DFT results

Ti2CdAu (P2_1/m), 4:4 superlattice | MACE-MPA-0 (machine-learned potential) | volume: 18 Å³/atom
LaSc3As2P2 (Cmmm), 1:1 superlattice | MACE-MPA-0 (machine-learned potential) | bulk modulus: 83 GPa
CaCdP (C2/m) | hybrid DFT (HSE06) | calculated band gap: 1.5 eV
SrPbH2O2ClBr (P3m1), 2:2 superlattice | DFT (r2SCAN) | density: 4.741 g/cm³ | mean distance to the nearest neighbour: 1.824 Å | lattice constant a: 4.179 Å | lattice constant c: 20.58 Å | mean distance from Sr to its 3 nearest neighbours: 2.493 Å | mean distance from Pb to its 3 nearest neighbours: 2.510 Å
Al2SeSBrCl (Pm), 1:1 superlattice | TPSS (remark: doubtful: it includes the strain energy of another functional's geometry) | formation energy: -1.2 eV/atom
Co2AsTe2, 2D sheet, two monolayers in the same orientation, tellurium above cobalt | r²SCAN+D3(BJ) | work function: 4.7 eV
Hf2IrPdSi2 (Pmc2_1), 1:1 superlattice | DFT (r2SCAN) | volume: 16 Å³/atom
Pd4Si (Cmmm) | DFT (PBEsol) (remark: doubtful: two programs disagree under PBEsol) | refractive index at 193 nm: 1.309
InIr5 (P-3m1) | MACE-MPA-0 (machine-learned potential) | shear modulus (Hill average): 120.2 GPa | Young's modulus (Hill average): 317.8 GPa | elastic constant C11: 485.3 GPa | elastic constant C12: 208.9 GPa | elastic constant C13: 186.1 GPa | elastic constant C33: 541.9 GPa
PbAt2, sheet | TPSS | electron affinity: 3.7 eV
YAgSi (P63/mmc) | DFT (r2SCAN) | density of states within about 0.4 eV of the Fermi level: 0.354 states/eV per atom
Hf2InC (R-3m) | hybrid DFT (HSE06) | density of states within about 0.4 eV of the Fermi level: 0.200 states/eV per atom
Cr2Fe4CoRu (P-4m2), 1 + 1 superlattice | vdW-DF2 (remark: doubtful: the cells may be in different spin or electronic states, so their differences needn't come from the stated change) | net magnetic moment: 0.1 μB/atom
TaTiCo2Pt2Al2 (P2/m), 2:2 superlattice | DFT (PBEsol) | volume: 14 Å³/atom
RbNdS2 (R-3m) | DFT (PBEsol) | volume: 28 Å³/atom; vs experiment: volume 29.06 Å³/atom (293 K, diffraction)
Nb2Fe (I4/mmm) | DFT (PBEsol) | formation energy: 0.0 eV/atom